Na3CuFe4O8 (P1, No. 1)
functional: r²SCAN
largest atomic moment: 3.51 μB
magnetisation: 0.00 T
lead of parallel spins over the best other order: -385 meV per magnetic atom

MnCoGe (P-62m)
functional: r²SCAN
largest atomic moment: 3.55 μB
magnetisation: 1.39 T
size of the spin polarisation at Fermi level: 58 %
lead of parallel spins over the best other order: 112.1 meV per magnetic atom
measured: MnCoGe (TiNiSi type, Pnma): saturation moment per atom 1.38 μB; MnCoGe (hexagonal Ni2In-type, P63/mmc): ordered moment 2.4 μB (for Mn, NMR)

Rb2MnF6 (P63mc)
functional: r2SCAN+U+rVV10
remark: the magnetic order is undecided
largest atomic moment: 2.50 μB
magnetisation: 0.25 T
lead of parallel spins over the best other order: 0.0 meV per magnetic atom

Ag2FeF6 (P21, No. 4)
functional: r2SCAN+U
largest atomic moment: 3.98 μB
magnetisation: 0.35 T
size of the spin polarisation at Fermi level: 100 %
lead of parallel spins over the best other order: 50 meV per magnetic atom